Calculated properties

formula; space group; case; experiment; method; remark; result
BeMg₃Te₄; Cm; -1% axial strain in the [010] direction; -; GGA-PBEsol; -; volume per atom 30 Å³/atom
SrLiIn₄Pd₂; Immm; -; -; HSE; -; near-Fermi-level density of states (DOS, window half-width ≈ 0.2 eV) 0.332 states/eV per atom
BaCd2; Fd-3m; on the lattice of BaIn2; -; LAK; -; calculated electronic band gap 0.0 eV
B₃AlP₃As; Pmm2; -; -; r²SCAN; -; formation enthalpy -0.3 eV atom⁻¹
SrVAsO6; P312; -; -; PET-OMat-S (machine-learned potential); -; "stiffness matrix element C44 46.69 GPa; polycrystalline Poisson's ratio ν (Hill average) 0.283; v_L (polycrystal) 6.411 km s⁻¹; isotropic aggregate V_S 3.528 km s⁻¹; Debye temperature from elastic constants 495.2 K"
AlGaSb₂O₈; P2; under biaxial strain of -1% in the (001) plane; -; PET-OMat-S (machine-learned potential); -; "E(ε) − E(0) 2.373 meV per atom; average of the two in-plane principal stresses (tension taken as positive) -3.643 GPa"
CdZn₃Se₄; P4̄m2; (110)-plane biaxial strain: +1.5%, cell clamped out of plane; -; r²SCAN; -; "E(ε) − E(0) 4.411 meV per atom; average of the two in-plane principal stresses (tension taken as positive) 1.885 GPa"
PdAl2; Fm-3m; -; -; r²SCAN; without LO-TO splitting; maximum zone-center phonon frequency (no LO-TO splitting) 282 cm⁻¹
Ta2O5; Pmmn; +2% uniaxial strain along [001]; unstrained Ta2O5 (Pmmm): volume 12.73 Å³/atom (diffraction); r²SCAN; -; volume per atom 14 Å³/atom
MgSbO3; R-3; -; -; SevenNet-0 (machine-learned potential); -; bulk modulus 135 GPa
Ni₂SnO₄; Fd3̄m; -; -; r²SCAN+rVV10; not the ground state; volume per atom 11 Å³/atom
Ca₂PdIn; P4/mmm; -; -; r²SCAN-L; doubtful; mean Fermi velocity ⟨v_F⟩ 6.972 10⁵ m/s